1. Cu<sub>4</sub>Se<sub>3</sub> [I4<sub>1</sub>/amd, tetragonal]: DFT-r2SCAN volume 22 Å³/atom
2. Mn5Pd [P-62m]: OFR2 volume 11 Å³/atom
3. HfAlGa<sub>2</sub> [P4/mmm, tetragonal]: MS-PBEl volume 17 Å³/atom
4. Pt<sub>3</sub>Ge [I4/mcm, tetragonal], at 6 GPa: DFT-r2SCAN volume 15 Å³/atom
5. CuSnAs [R-3m]: rev-vdW-DF2 volume 21 Å³/atom
6. Ba4Zn2PNAs2 [Pm]: SevenNet-l3i5 (machine-learned potential) volume 30 Å³/atom
7. BaSrTi<sub>2</sub>O<sub>6</sub> [R3m, rhombohedral]: DFT-r2SCAN volume 12 Å³/atom
8. Pd<sub>3</sub>Co<sub>2</sub> [Cmmm, orthorhombic]: DFT-r2SCAN volume 14 Å³/atom
9. ZrCl<sub>2</sub> [Fmm2, orthorhombic]: rVV10 volume 22 Å³/atom [lab value: ZrCl2 (R3m): volume = 21.33 Å³/atom (diffraction)]
10. Pb<sub>2</sub>ScTaO<sub>6</sub> [Pmm2, orthorhombic]: PET-OMat-S (machine-learned potential) volume 14 Å³/atom
11. Ag<sub>2</sub>AuCu<sub>5</sub> [Imma, orthorhombic]: DFT-r2SCAN volume 14 Å³/atom
12. MnRu<sub>2</sub>Ga [R-3m, rhombohedral], -1.5% biaxial strain in the (10-10) plane: PET-OMat-S (machine-learned potential) volume 13 Å³/atom
13. BaBiS<sub>3</sub> [Pm-3m, cubic]: DFT-PBEsol volume 28 Å³/atom
14. Pt4Cu2Se3S3 [P3m1]: HSE03 volume 18 Å³/atom
15. IrCu4Ag [P3m1]: DFT-HSE06 volume 13 Å³/atom
16. AcLaTl<sub>2</sub>Te<sub>3</sub>Se [C2/m, monoclinic], Cm order with 42% unlike pairs: DFT-PBEsol volume 36 Å³/atom
17. p-chloranil (C<sub>6</sub>Cl<sub>4</sub>O<sub>2</sub>): r²SCAN+rVV10 volume 16 Å³/atom [lab value: volume = 16.71 Å³/atom (123 K, diffraction)]
18. Ag<sub>15</sub>P<sub>4</sub>S<sub>16</sub>Cl<sub>3</sub> [I-43d, cubic], +3% biaxial strain in the (110) plane: r²SCAN+D3(BJ) (remark: doubtful: the cells may differ in a second way, such as a distortion that only some of them made, so their differences needn't come from the stated change) volume 21 Å³/atom [lab value: unstrained Ag15P4S16Cl3 (I-43d): volume = 21.49 Å³/atom (diffraction)]
19. Ti<sub>2</sub>PSb [P6<sub>3</sub>/mmc, hexagonal]: LAK volume 18 Å³/atom
20. SrHgF<sub>4</sub> [Cmcm, orthorhombic]: PET-MAD-S 1.6 (machine-learned potential) volume 18 Å³/atom
21. PdO<sub>2</sub>F<sub>2</sub> [P-1, triclinic]: rev-vdW-DF2 volume 13 Å³/atom
22. SrMg<sub>2</sub>Hg<sub>2</sub> [I4/mmm, tetragonal], +2.4% biaxial strain in the (100) plane: DFT-HSE06 volume 27 Å³/atom
23. Sr<sub>3</sub>TiAl<sub>2</sub>O<sub>9</sub> [P-3m1, trigonal], +2% uniaxial strain along [0001]: DFT-r2SCAN volume 11 Å³/atom
24. Ge<sub>5</sub>Si<sub>5</sub>C<sub>2</sub> [Cm, monoclinic]: DFT-r2SCAN volume 18 Å³/atom